First-principles data

Calculations on tetragonal ordered Mg₀.₂₅Cd₀.₂₅Zn₀.₅S (space group No. 111) (+2% isotropic strain within the (001) plane) with HSE06 (remark: without LO-TO splitting) yield an ω_max(Γ) of 340 cm-1. With GFN1-xTB (tight binding), we obtain for tetragonal B₂PAs (space group No. 115) (-0.75% isotropic strain within the (100) plane) (remark: without LO-TO splitting) an ω_max(Γ) of 755 cm-1. With PET-OMat-S+D3(BJ) (machine-learned potential), we obtain for rutile GeO₂ ([001], [110] shear strain component = +6.75%) (remark: without LO-TO splitting) an ω_max(Γ) of 806 cm-1. In experiments on unstrained GeO2 (rutile, P42/mnm), the highest zone-centre phonon is 870 cm⁻¹ (B2g Raman). With SevenNet-0 (machine-learned potential), we obtain for trigonal LaCu₂InO₄ (space group No. 164) ((0001) biaxial strain, ε∥ = +3%, ε⊥ = 0) (remark: without LO-TO splitting) an ω_max(Γ) of 695 cm-1. With r²SCAN, we obtain for monoclinic Rb₂ZrCl₂I₄ (space group No. 12) ((001) biaxial strain, ε∥ = +1.5%, ε⊥ = 0) (remark: without LO-TO splitting) an ω_max(Γ) of 307 cm-1. Calculations on cubic GeP₂ (space group No. 205) with r²SCAN (remark: without LO-TO splitting) yield an ω_max(Γ) of 490 cm-1. Calculations on Sc2NbZn (space group P4/mmm) (on the lattice of Sc2ZrZn) with PET-MAD-S 1.6 (machine-learned potential) (remark: without LO-TO splitting) yield an ω_max(Γ) of 182 cm-1. With r²SCAN, we obtain for tetragonal Mg₅OSe₄ (space group No. 119) (remark: without LO-TO splitting) an ω_max(Γ) of 430 cm-1. Calculations on tetragonal ordered Mn₂FeGe₀.₅Si₀.₅ (space group No. 115) (pressurized to 8 GPa) with r²SCAN (remark: doubtful; without LO-TO splitting) yield an ω_max(Γ) of 362 cm-1. Calculations on tetragonal NaN₃ (space group No. 140) with PET-MAD-S 1.6 (machine-learned potential) (remark: without LO-TO splitting) yield an ω_max(Γ) of 2123 cm-1. With r2SCAN+D3(BJ), we obtain for hexagonal ordered BCl₁.₅I₁.₅ (space group No. 174) (remark: without LO-TO splitting) an ω_max(Γ) of 928 cm-1. With SevenNet-l3i5 (machine-learned potential), we obtain for tetragonal ZrGeO₄ (space group No. 119) (remark: without LO-TO splitting) an ω_max(Γ) of 681 cm-1. As measured, ZrGeO4 (I41/a) has a highest zone-centre phonon of 802 cm⁻¹ (powder, Raman spectroscopy).